{"compound": "LaIrTe", "space_group": "F-43m", "method": "HSE06 hybrid DFT", "computed electronic band gap [eV]": 0.3}
{"compound": "POCl₃", "space_group": "P2₁/c", "method": "r²SCAN+D4", "computed electronic band gap [eV]": 5.2}
{"compound": "Sc₂IrIn₈", "space_group": "P4/mmm", "method": "r2SCAN meta-GGA", "computed electronic band gap [eV]": 0.0}
{"compound": "TlSr₂TaO₆", "space_group": "C2/m", "method": "r²SCANh", "computed electronic band gap [eV]": 3.5}
{"compound": "KBOC", "space_group": "R3m", "method": "HSE06 hybrid DFT", "computed electronic band gap [eV]": 6.9}
{"compound": "LaCrSe3", "space_group": "Pnma", "method": "HSE06 hybrid DFT", "computed electronic band gap [eV]": 0.4}
{"compound": "antimony trichloride difluoride", "space_group": "I4̄", "method": "r²SCAN+D4", "computed electronic band gap [eV]": 2.5}
{"compound": "Li₂BaGeS₄", "space_group": "I4̄2m", "method": "HSE06 hybrid DFT", "computed electronic band gap [eV]": 3.2, "experiment": "band gap 3.66 eV (powder)"}
{"compound": "TeSe₅", "space_group": "C2", "method": "HSE06 hybrid DFT", "computed electronic band gap [eV]": 1.0}
{"compound": "Na₂NiFe₂O₅", "space_group": "C2/m", "method": "r²SCAN+U", "computed electronic band gap [eV]": 1.5}
{"compound": "CaLu₂Ag₂S₅", "space_group": "C2/m", "method": "HSE06 with spin-orbit coupling", "computed electronic band gap [eV]": 2.4}
{"compound": "Li12O5(O2)", "space_group": "Pmmm", "method": "HSE06 hybrid DFT", "computed electronic band gap [eV]": 5.7}
{"compound": "PbCdMo₂O₈", "space_group": "I4̄", "method": "r²SCANh", "computed electronic band gap [eV]": 2.8}
{"compound": "LiBe(SO₄)F", "space_group": "Cc", "method": "HSE06 hybrid DFT", "computed electronic band gap [eV]": 8.5}
{"compound": "Mo₂Ni₃Si", "space_group": "P6₃/mmc", "method": "r2SCAN meta-GGA", "computed electronic band gap [eV]": 0.0}
{"compound": "LiZrRuH₆", "space_group": "F4̄3m", "method": "r2SCAN meta-GGA", "computed electronic band gap [eV]": 0.0}
{"compound": "Sr(OH)₂·H₂O", "space_group": "Pmc2₁", "method": "r²SCAN+rVV10", "computed electronic band gap [eV]": 5.0}
{"compound": "caesium cyanate", "space_group": "Ima2", "method": "r2SCAN meta-GGA", "computed electronic band gap [eV]": 5.1}
{"compound": "Ca₂HgWO₆", "space_group": "P2₁/c", "method": "HSE06 hybrid DFT", "computed electronic band gap [eV]": 3.1}
{"compound": "Sc₂SnF₈", "space_group": "Cmc2₁", "method": "r²SCAN+rVV10", "computed electronic band gap [eV]": 3.5}
{"compound": "RbMgAlF₆", "space_group": "P4mm", "method": "HSE06 hybrid DFT", "computed electronic band gap [eV]": 8.1}
{"compound": "K₂ReN₃", "space_group": "Cmc2₁", "method": "DFT (PBE)", "computed electronic band gap [eV]": 0.9}
{"compound": "KNa4Au", "space_group": "I4/mcm", "method": "r2SCAN meta-GGA", "computed electronic band gap [eV]": 0.0}
{"compound": "cobalt(IV) fluoride", "space_group": "C2/c", "method": "r²SCAN+U", "computed electronic band gap [eV]": 0.7}